First-principles data

Within r2SCAN, Rh5Ir3 (space group P4/mmm) is found to have a theoretical bandgap energy of 0.0 eV.
gadolinium vanadate (space group I4_1/amd) was studied in HSE06, where its theoretical bandgap energy equals 4.5 eV.
Within r2SCAN, ZrZn2Sn (space group P4_2/mmc) is found to have a theoretical bandgap energy of 0.0 eV.
CaI2·2H2O (space group C2/m) was studied in DD-r2SCANH with spin-orbit coupling, where its theoretical bandgap energy equals 6.5 eV.
ordered In0.25Al0.75P (space group P-43m) was studied in HSE06, where its theoretical bandgap energy equals 2.4 eV.
When GaSb0.5As0.5 (alloy, F-43m) is measured, the band gap is 0.81 eV. ordered GaSb0.5As0.5 (space group I-42d) was studied in HSE06, where its theoretical bandgap energy equals 1.1 eV.
Within DD-RSH-CAM with spin-orbit coupling, Ra3Lu4O9 (space group R-3m) is found to have a theoretical bandgap energy of 5.6 eV.
As measured, MgSiAs2 (I-42d) has an optical gap of 1.83 eV (at an unstated temperature). chalcopyrite magnesium silicon arsenide was studied in HSE06, where its theoretical bandgap energy equals 1.8 eV.
When ZnAs (Pbca) is measured, the band gap is 0.9 eV (diffuse reflectance). Within HSE06, orthorhombic zinc monoarsenide is found to have a theoretical bandgap energy of 0.9 eV.
Within r2SCAN, La5Os2O12 (space group C2/m) is found to have a theoretical bandgap energy of 0.4 eV.
Within HSE06, MgZn2S3 (space group Cmc21) is found to have a theoretical bandgap energy of 3.9 eV.
thortveitite (scandium disilicate) was studied in DD-r2SCANH, where its theoretical bandgap energy equals 8.1 eV.
Within G0W0 with spin-orbit coupling, wurtzite-derived Mg2SbN3 is found to have a theoretical bandgap energy of 3.1 eV.
Experiment gives Fe2TiSi (full Heusler L2_1, Fm-3m) a band gap of 0.4 eV (film, 300 K, optical absorption). Within r2SCAN, L21 Fe2TiSi is found to have a theoretical bandgap energy of 0.8 eV.
Ti3GeO8 (space group C222) was studied in HSE06, where its theoretical bandgap energy equals 4.0 eV.
CaLaI5 (space group Cmcm) was studied in DD-r2SCANH with spin-orbit coupling, where its theoretical bandgap energy equals 3.5 eV.
Within HSE06, SrTa2Sb2O9 (space group Fmm2) is found to have a theoretical bandgap energy of 3.0 eV.
In the lab, BaTi4O9 (Pmmn) shows a band gap of 3.7 eV. barium tetratitanate (space group Pmmn) was studied in DD-r2SCANH with spin-orbit coupling, where its theoretical bandgap energy equals 5.0 eV.
GaSiO3 (space group P-31m) was studied in HSE06, where its theoretical bandgap energy equals 5.4 eV.
When GaPO4 (P3121) is measured, the band gap is 7.1 eV. Within G0W0 with spin-orbit coupling, gallium phosphate (space group P6_222) is found to have a theoretical bandgap energy of 8.3 eV.
Ca2Sn3O8 (space group C2/m) was studied in HSE06, where its theoretical bandgap energy equals 4.3 eV.
Within evGW0, Ba8Zr3Sb4O24 (space group I4/mmm) is found to have a theoretical bandgap energy of 5.9 eV.
Experimentally, Ni2P (P-62m) has a band gap of 0 eV (metallic, no gap). hexagonal dinickel phosphide was studied in r2SCAN, where its theoretical bandgap energy equals 0.0 eV.
NiGeTeO6 (space group P42nm) was studied in r2SCAN+U, where its theoretical bandgap energy equals 1.7 eV.
Si2Se (space group Cmcm) was studied in TASK, where its theoretical bandgap energy equals 0.4 eV.
Cd2TeSe (space group P-4m2) was studied in HSE06, where its theoretical bandgap energy equals 1.4 eV.
Within HSE06, CaAs2P (space group P-1) is found to have a theoretical bandgap energy of 0.3 eV.
CaSc2Te4 (space group Pnma) was studied in DD-RSH-CAM with spin-orbit coupling, where its theoretical bandgap energy equals 1.0 eV.
Within r2SCAN, Ni2ScSbO6 (space group R3) is found to have a theoretical bandgap energy of 2.7 eV.
Within an optimally tuned hybrid, CaC2O4 (space group Pmna) is found to have a theoretical bandgap energy of 7.4 eV.
In experiments on ZnGeN2 (Pna21), the band gap is 3.4 eV (direct). Within an optimally tuned hybrid with spin-orbit coupling, orthorhombic zinc germanium nitride is found to have a theoretical bandgap energy of 3.6 eV.
Ba2GeTe2Se2 (space group P2_1/m) was studied in r2SCAN+rVV10, where its theoretical bandgap energy equals 1.1 eV.